| Formula | Space group | Case | Method | Remark | Result | measured |
|---|---|---|---|---|---|---|
| ReRa2AgO6 | #225 | - | GGA-PBEsol | - | volume 15.2 Å3/atom | - |
| FeCo3Au3 | Cm | - | GGA-PBEsol | - | distance from gold to the closest atom in its first coordination shell 2.625 angstrom; first-shell Au bond distance (max.) 2.913 angstrom | - |
| Ba2BiSbO6 | R-3 | - | QSGW | - | lowest photon energy hν with α ≥ 10 μm⁻¹ 4.938 eV; reflectivity at 589 nm 12.39 %; refractive index at 589 nm 2.086; optical constant k at λ = 589 nm 0.000; refractive index at 193 nm 2.518; optical constant k at λ = 193 nm 0.665 | - |
| InAlPt2Ta2 | #115 | - | SevenNet-l3i5 (machine-learned potential) | - | volume 19.7 Å3/atom | - |
| HfAuMn | I4mm | - | PET-OMat-S (machine-learned potential) | not the ground state | formation energy from the elements -0.26 eV/atom | - |
| SrNa2Se2 | #164 | +1% biaxial strain in the (11-20) plane | GLLB-SC | doubtful | hole effective mass m_h* harmonically averaged over directions 0.917 mₑ | - |
| orthorhombic PbCsBr3 | #62 | -1% biaxial strain in the (010) plane | r²SCAN | - | first-shell Pb bond distance (max.) 3.227 angstrom; ε_⊥ (normal to the (010) plane) 0.858 % | - |
| AlCo8 | #139 | spins alternating (001) planes | mBEEF | doubtful: it includes the strain energy of another functional's geometry | relative energy (reference: run with ferromagnetic initial moments) 351.1 meV per Co atom | - |
| Pb2HgMgAs4 | #82 | +1% biaxial strain in the (001) plane, other dimensions held | HSE | - | computed energy band gap 0.00 eV | - |
| RhNi7 | Fm-3m | -2.4% biaxial strain in the (001) plane | LDA | - | volume 10.3 Å3/atom | - |
| roquesite (InCuS2) | - | - | r²SCAN | - | computed energy band gap 0.39 eV | band gap = 1.5 eV (optical absorption and thermoreflectance) |
| CdAuLaCa | #216 | on the lattice of CaLaAuZn | PET-OMAD-S (machine-learned potential) | - | Voigt–Reuss–Hill shear modulus 24.55 GPa; isotropic Young's modulus in the Voigt–Reuss–Hill (VRH) scheme 66.09 GPa; C11 91.98 GPa; C12 61.17 GPa; C44 33.56 GPa; Voigt-Reuss-Hill Poisson ratio ν_VRH 0.346 | - |